Simulation summary

rhombohedral In3SnO6 in No. 148 was studied in r2SCAN meta-GGA, where its cell volume per atom equals 13.5 Å³ per atom.
Within HSE06+D3, AuAsS in P21 (no spin) is found to have a cell volume per atom of 21.3 Å³ per atom.
rhombohedral CoSn(BO3)2 in No. 148 was studied in r2SCAN+U, where its cell volume per atom equals 9.7 Å³ per atom.
Within r2SCAN meta-GGA, orthorhombic Ti3W2MoB4 in No. 38 is found to have a cell volume per atom of 11.3 Å³ per atom.
Within r2SCAN meta-GGA, Sc4SiTe3 in R-3m is found to have a cell volume per atom of 24.4 Å³ per atom.
In experiments on BaZn2As2 (Pnma), the volume is 23.19 Å³/atom (diffraction). Within r2SCAN+rVV10, orthorhombic BaZn2As2 is found to have a cell volume per atom of 22.8 Å³ per atom.
trigonal Ba3CdNb2O9 in No. 164 was studied in r2SCAN meta-GGA, where its cell volume per atom equals 14.6 Å³ per atom.
CuGaTeS in Cc was studied in r2SCAN meta-GGA, where its cell volume per atom equals 22.6 Å³ per atom.